Calculated properties

formula  symmetry  functional  average volume per atom [Å^3/atom]  experiment
cesium yttrium mercury selenide CsYHgSe3  Cmcm  r2SCAN+rVV10  30.9  volume 30.65 Å³/atom (153 K, diffraction)
In7Bi intermetallic  Fm-3m  r²SCAN  27.4  -
KNaTeO3  P-3  HSE  18.5  -
Fe-langasite Ba3Fe3SbSi2O14  -  r²SCAN  14.5  -
Lu4Zr3O12  P-1  r²SCAN  12.7  -
InSbSe4  P2/m  vdW-DF3-opt2  24.8  -
Cu3Ga intermetallic  I4/mmm  r²SCAN  12.1  -
Hf2CoAl3 intermetallic  P6_3/mmc  r²SCAN  16.1  -
Th2Cu2Sn intermetallic  Cmmm  r²SCAN  22.9  -
KAsTeO6  P312  HSE  14.7  -
NaCu4O(PO4)2Cl  P21/c  r2SCAN+U  12.4  -
barium tantalum oxide Ba4Ta2O9  P-3c1  r²SCAN  17.3  Ba4Ta2O9 (P63/m): volume 17.83 Å³/atom (diffraction)
MoBe intermetallic  Cmcm  r²SCAN  11.6  -
zirconium iron silicide Zr4Fe4Si7  I4/mmm  r²SCAN  14.3  volume 14.46 Å³/atom (diffraction)
GdAuTe2  P-421m  r2SCAN+rVV10  28.7  -
yttrium copper arsenide YCuAs2  P4/nmm  optB86b-vdW  18.5  volume 18.67 Å³/atom (293 K, diffraction)